When Fe2Pt3Co3 in P-4m2 is calculated with PET-OMat-S (machine-learned potential), the mean atomic volume is 13.0 A^3/atom. When trigonal ZrHf2S6 in No. 164 (+1.5% uniaxial strain along [1-100]) is calculated with PBE+D3(BJ) (remark: without LO-TO splitting), the maximum zone-center phonon frequency (no LO-TO splitting) is 342 cm⁻¹. We ran spline MEAM (force field) on alpha-Ti in P63/mmc and found that its bulk modulus B is 113 GPa. Measurements on it find a bulk modulus of 110 GPa (hcp). When tetragonal SnTiPb2O6 in No. 123 is calculated with SevenNet-l3i5 (machine-learned potential), the bulk modulus B is 153 GPa. We ran PBE+U on monoclinic CoSr3Si2O8 in No. 15 and found that its a-axis length is 9.561 Å, its b-axis length is 5.524 Å, its unit cell dimension c is 14.06 Å and its cell angle beta (conventional cell) is 91.00 degrees. When trigonal ScRhLi2O4 in No. 164 (at 5 GPa) is calculated with HSE06 hybrid DFT, the computed band gap is 2.98 eV. We ran DFT (PBEsol) on Li3TaSe2Te2 in Cm and found that its ρ_calc is 3.949 g cm⁻³ and its average nearest-neighbor distance is 2.520 Å. We ran DFT-LDA on tetragonal CdAl2 in No. 139 and found that its average band velocity magnitude at E_F is 13.41 10⁵ m/s. We ran GFN1-xTB (tight binding) on monoclinic Ga3AlO6 in No. 8 and found that its mean atomic volume is 11.1 A^3/atom. When TiTaNbC3 in P3m1 is calculated with DFT (PBEsol), the mean atomic volume is 10.6 A^3/atom. When moschelite (HgI) is calculated with PBEsol+D3(BJ) (remark: doubtful: it relaxed to a cell whose proportions differ from the given one's by over 8%), the softest optical mode frequency at q = 0 (negative if unstable) is 29.90 cm⁻¹. When orthorhombic BiCuSCl2 in No. 63 is calculated with rev-vdW-DF2, the m_e* is 0.42 mₑ. We ran SCAN on cubic WBaF6 in No. 225 and found that its density of electronic states g(E) within roughly 0.2 eV on either side of the Fermi level is 1.803 states/eV per atom. When monoclinic AlPN2 in No. 12 is calculated with HSE06@PBE, the computed band gap is 2.24 eV. When NbSnSSe3 in P3m1 is calculated with rev-vdW-DF2, the density of electronic states g(E) within roughly 0.2 eV on either side of the Fermi level is 0.560 states/eV per atom. We ran DFT (PBEsol) on tetragonal HfO2 (-1.6% uniaxial strain along [100]) and found that its mean atomic volume is 10.9 A^3/atom. As measured, unstrained HfO2 (P21/c) has a volume of 11.53 Å³/atom (diffraction).